Within r²SCAN, Nb₂BaO₆ (space group Pmma) (-0.8% biaxial strain in the (010) plane) is found to have a calculated band gap of 2.35 eV. Experiment gives unstrained Nb2BaO6 (C2221) a band gap of 3.77 eV (powder, diffuse reflectance).
Within HSE06, Sn₂WS₂Se₄ (space group P3m1) (at 3 GPa) is found to have a calculated band gap of 0.00 eV.
SO₂ (space group P4₂/mbc) was studied in optB88-vdW, where its calculated band gap equals 3.66 eV.
α-WNbLiO₆ was studied in HSE06, where its calculated band gap equals 3.95 eV.
Within revM06, anatase (TiO₂) (-1.5% uniaxial strain along [100]) is found to have a calculated band gap of 5.89 eV. When unstrained TiO2 (I41/amd) is measured, the optical gap is 3.2 eV (the edge, not the first allowed direct transition, at room temperature, by optical absorption).
Within DD-r2SCANH, C8H5ClN4 (space group P-1) (-0.5% biaxial strain in the (001) plane) is found to have a calculated band gap of 5.12 eV.
Within HSE06, Cs₂TeCl₄Br₂ (space group I4/mmm) is found to have a calculated band gap of 3.10 eV.
CuCN (space group R3m) was studied in DD-PBE0, where its calculated band gap equals 4.09 eV.
PbNiLuLi (space group F-43m) was studied in PBEsol, where its calculated band gap equals 0.35 eV.
AlAgClBr₃ (space group P1) was studied in DD-r2SCANH, where its calculated band gap equals 6.16 eV.
Within GW (G0W0@LDA), AlSH (space group P1) is found to have a calculated band gap of 3.17 eV.
BiBaPS₄ (space group C2/m) (on the lattice of BaBiBS4) was studied in PBEsol, where its calculated band gap equals 0.00 eV.
Within WC, LaSi4C4 (space group P-6m2) is found to have a calculated band gap of 0.00 eV.
P₄SiSe₈ (space group F-43m) was studied in HSE06, where its calculated band gap equals 0.73 eV.
Within PBEsol+SOC, Rh₂NbMg (space group Fm-3m) (on the lattice of MgNbFe2) is found to have a calculated band gap of 0.00 eV.
Ru₂InYO₇ (space group Imma) was studied in HSE06 (remark: not the ground state; doubtful), where its calculated band gap equals 0.91 eV.
Within r2SCAN+D3(BJ)-ATM, C13H10N4O5 (space group C2) (+1.5% biaxial strain in the (010) plane) is found to have a calculated band gap of 2.08 eV.
Within HSE06, Cs4MgCdPb2 (space group C2/m) is found to have a calculated band gap of 0.54 eV.
Within HSE06, SnCdPb₂Te₄ (space group Cccm) (+1.6% uniaxial strain along [100], other dimensions held) is found to have a calculated band gap of 0.00 eV.
TlDySe₂ (space group R-3m) was studied in HISS (remark: doubtful: the run may have ended in a false, metastable or unconverged electronic or spin state), where its calculated band gap equals 0.00 eV.
Within B3LYP, TiSnF₆ (space group Fm-3m) is found to have a calculated band gap of 4.08 eV.
C₁₂H₈N₂O₄ (space group P-1) (at 4 GPa) was studied in MS0, where its calculated band gap equals 2.68 eV.
SnInAl₂Cu₂Sc₂ (space group Cmmm) (+2.25% biaxial strain in the (100) plane, other dimensions held) was studied in mBEEF, where its calculated band gap equals 0.00 eV.
SnBaO₃ (space group Pm-3m) (at 12 GPa) was studied in r2SCAN+rVV10, where its calculated band gap equals 2.36 eV. In experiments on SnBaO3 (perovskite, Pm-3m) at ambient pressure, the band gap is 3.1 eV.
Within PBEsol, Co3PdPtNi3 (space group Fmmm) is found to have a calculated band gap of 0.00 eV.
Within LDA, Al₄Ru₅Ta (space group P4/mmm) is found to have a calculated band gap of 0.00 eV.
Within GW (G0W0@PBEsol), C₁₈H₁₈Br₂N₂O₂ (space group P-1) (at 2 GPa) is found to have a calculated band gap of 5.11 eV.
Bi₄SrBaO₁₂ (space group C2/m) was studied in HSE06, where its calculated band gap equals 2.71 eV.
Within PBEsol, Cu₄WTi₅ (space group P4/mmm) is found to have a calculated band gap of 0.00 eV.
Within PBEsol+DMFT, Co₈AgNiPt₂ (space group P2/m) (+2% uniaxial strain along [010]) is found to have a calculated band gap of 0.00 eV.
In₆P₂AsSb₃ (space group P3m1) was studied in r2SCAN0, where its calculated band gap equals 0.56 eV.
Within HSE06, Cu₂Ag₂Co (space group I4/mmm) (-1% biaxial strain in the (001) plane) is found to have a calculated band gap of 0.00 eV.